Simulation summary

CoNi₃Mn₄ (Im3̄m); AM05 (remark: doubtful: it includes the strain energy of another functional's geometry); energy of mixing from NiMn and CoMn in the Pm-3m structure: -1.549 meV/atom
Sc5Se4S (Immm), (010) surface, 10.7 Å film; HSE06; calculated band gap: 0.00 eV
Y₃Bi₂S (101̄0) (P3̄m1), 14.6 Å thick film; HSE06 (remark: doubtful); density of states within about 0.2 eV of the Fermi level: 0.331 states/eV per atom
fct CoPt; PBEsol; volume: 12.9 Å³/atom [observed: volume = 13.34 Å³/atom (diffraction)]